First-principles data

CdMnO3 in I4/mcm was studied in RPBE, where its harmonic average of the effective mass of holes over crystal directions equals 2.419 m_e and its largest single-site spin moment (m_max) equals 2.557 μ_B.
Within DFT (LDA), Ga2Al3P3As2 in Imm2 is found to have a calculated minimum direct band gap of 1.513 eV.
Within PET-OMat-S (machine-learned potential), TaMoO4 in P-421m (remark: doubtful: it relaxed to a cell whose proportions differ from the given one's by over 8%) is found to have a compression modulus of 204 GPa.
In experiments on In2O3 (cubic, Ia-3), the band gap is 2.8 eV (direct). In2O3 in P-3m1 was studied in WC, where its calculated minimum direct band gap equals 0.463 eV.
Within r2SCAN+rVV10, pyrochlore Lu2Ge2O7 in Fd-3m is found to have a ΔHf of -2.92 eV/atom.
Na2TaNbO6 in R-3 was studied in DFT-PBE, where its lattice parameter a equals 5.549 Å, its length of lattice vector c equals 13.72 Å, its calculated density equals 5.662 g cm⁻³, its average nearest-neighbor distance ⟨dNN⟩ equals 2.085 Å, its minimum first-shell distance around Ta equals 1.996 Å and its distance from tantalum to the furthest atom in its first coordination sphere equals 1.996 Å.
In experiments on unstrained SiZrO4 (zircon, tetragonal, I41/amd), the highest zone-centre phonon is 1008 cm⁻¹ (Raman spectroscopy). Within DFT-PBE, SiZrO4 in I-4m2 ((001) biaxial strain, ε = -1.2%) (remark: without LO-TO splitting) is found to have a highest Γ-point phonon frequency of 781 cm-1.
Within DFT-PBEsol, a sheet of Hf2Se3S (-1.6% uniaxial strain along a shortest lattice vector) is found to have an in-plane transverse strain of 0.303 %.
Within PBE+D3(BJ), Mo4SSe7 in Cm (under an applied pressure of 1 GPa) is found to have a distance from sulfur to the furthest atom in its first coordination sphere of 2.406 Å and a volumetric change of -1.875 %.
Within rev-vdW-DF2, GaIn2BN4 in Pmm2 is found to have a calculated density of 5.003 g cm⁻³, an average nearest-neighbor distance ⟨dNN⟩ of 1.753 Å, a lattice parameter a of 3.127 Å, a b lattice parameter of 6.686 Å, a length of lattice vector c of 5.814 Å and an average distance from the In site to its 3 nearest neighbors of 2.061 Å.
Mo2ReS6 in P3m1 ((0001) biaxial strain, ε = +1.5%) was studied in PBE+D3(BJ), where its net magnetization equals 0.07 μ_B/atom.
A 2D form of vanadium disulfide was studied in DFT-PBEsol, where its lattice parameter a equals 3.126 Å, its average nearest-neighbor distance ⟨dNN⟩ equals 2.331 Å, its z_max − z_min of the atomic positions equals 2.950 Å, its minimum first-shell distance around V equals 2.331 Å and its distance from vanadium to the furthest atom in its first coordination sphere equals 2.331 Å.
Experiment gives Ti (Im-3m) a volume of 17.68 Å³/atom (298 K, diffraction). Within optB88-vdW, β-titanium (remark: doubtful) is found to have an atomic volume of 16.9 Å³ per atom.
In4YSc3N8 in P3m1 ((11-20) biaxial strain, ε = -3%) was studied in DFT-PBEsol, where its harmonic average of the effective mass of holes over crystal directions equals 3.096 m_e, its total energy per atom referenced to zero strain equals 11.73 meV atom⁻¹ and its avg. in-plane stress (+ = tension) equals -3.647 GPa.
TaNbMo2Al12 in Pmmm was studied in DFT (LDA) (remark: doubtful: it includes the strain energy of another functional's geometry), where its ΔHf equals -0.33 eV/atom.
A sheet of In3GaTe2Se2 (+2% uniaxial strain in its plane, at right angles to a shortest lattice vector, other dimensions held) was studied in SCAN (remark: doubtful), where its electron affinity χ equals 4.33 eV.
As measured, unstrained TaVO5 (Pnma) has a volume of 16.19 Å³/atom (diffraction). Within r2SCAN+D3(BJ), TaVO5 in Pmn21 (+0.8% biaxial strain in the (010) plane) is found to have an atomic volume of 13.0 Å³ per atom.
Within DFT-r2SCAN, HfZrTi2Se8 in C222 (-2.25% biaxial strain in the (010) plane) is found to have an atomic volume of 24.6 Å³ per atom.
Within PET-OMat-S (machine-learned potential), Zn2NiO3 in P-3m1 is found to have a shear modulus (VRH average) of 66.42 GPa, an aggregate Young's modulus Y (VRH) of 176.7 GPa, an elastic stiffness constant C11 of 274.6 GPa, an elastic stiffness constant C12 of 131.4 GPa, an elastic stiffness constant C13 of 116.9 GPa and an elastic stiffness constant C33 of 278.2 GPa.
HfSiC2 in P3m1 was studied in r2SCAN0, where its calculated minimum direct band gap equals 2.967 eV.
Within rigid-ion Morse (force field), Sn3SiO8 in Cmmm is found to have a total energy with respect to the Immm-ordered phase of -15.40 meV atom⁻¹.
Within DFT-PBEsol, Pt2PdNiSi4 in Pm (+0.75% biaxial strain in the (001) plane) is found to have an atomic volume of 14.2 Å³ per atom.
Hg2Zn2SeTe3 in Pm (-1% biaxial strain in the (001) plane) was studied in DFT-PBE, where its lattice parameter a equals 7.644 Å, its b lattice parameter equals 4.404 Å, its length of lattice vector c equals 14.91 Å, its calculated density equals 6.672 g cm⁻³, its average nearest-neighbor distance ⟨dNN⟩ equals 2.653 Å and its minimum first-shell distance around Zn equals 2.479 Å.
HfZr2VN4 in Pmm2 was studied in DFT-PBE, where its ΔHf equals -1.53 eV/atom.